Calculated properties

When Al6As5P(10-10) surface (No. 157) (6.0-Å-thick slab) is calculated with AM05, the VBM depth below vacuum is 5.44 eV. We ran PET-OMat-S (machine-learned potential) on chalcopyrite copper aluminum telluride and found that its average volume per atom is 28.0 Å³ per atom. We ran optB88-vdW on a neutral N interstitial (N_i) in ordered W0.5Mo0.5Si2 (No. 67) (36-site supercell) and found that its density of states within about 0.4 eV of the Fermi energy is 0.154 states/eV per atom. We ran GGA-PBE on KLaAl8(010) surface (No. 12) (6.6-Å-thick slab) and found that its mean nearest-neighbor separation is 2.814 angstrom, its z_max − z_min of the slab's atomic positions is 5.635 angstrom and its shortest interatomic distance is 2.621 angstrom. We ran LDA on titania-II and found that its average volume per atom is 9.9 Å³ per atom. As measured, TiO2 (P42/mnm) has a volume of 10.39 Å³/atom (diffraction). We ran PBE+D3(BJ) on an As dopant on a S site (AsS) (site 1 of 2) in ZrSnS2Se2 (No. 156) (with 12.5% arsenic) (remark: doubtful) and found that its total spin moment per cell is 0.390 μ_B and its largest on-site spin moment is 0.064 μ_B. When Li4RhH4 (No. 87) is calculated with revPBE, the density of states within about 0.2 eV of the Fermi energy is 0.134 states/eV per atom. When a neutral C vacancy in Nb2CN (P-3m1) (under +2% of biaxial strain in the (0001) plane, 36-atom cell, from the pure elements) is calculated with LDA (remark: doubtful: it includes the strain energy of another functional's geometry), the ΔEf is 1.23 eV. We ran r2SCAN+D4 on a neutral F interstitial (F_i) in magnesium metasilicate (No. 12) (30-site supercell) (remark: doubtful: the moment doesn't fit the electron count, so bands are partly filled on this k-mesh) and found that its total spin moment per cell is 0.500 μ_B and its largest on-site spin moment is 0.186 μ_B. When Ga4AlIn3N8 (R-3m) is calculated with PBEsol+D3 (remark: doubtful: it includes the strain energy of another functional's geometry), the ΔH_mix relative to GaInN2 (R-3m) and GaAlN2 (R-3m) is 55.67 meV per atom. When a neutral Si vacancy (3-fold site) in SiC (C2/m) (48-atom cell, Si-rich) is calculated with r²SCAN, the ΔEf is 3.14 eV. We ran GGA-PBEsol on neutral Sn on the Te site (SnTe) (site 1 of 2) in Pb4SnS2Te3 (No. 12) (30-site supercell) (remark: doubtful: the cell's symmetry or starting geometry may have kept it from a lower structure) and found that its mean outward NN displacement Δr around the defect is -0.079 angstrom and its maximum host-atom displacement is 0.133 angstrom.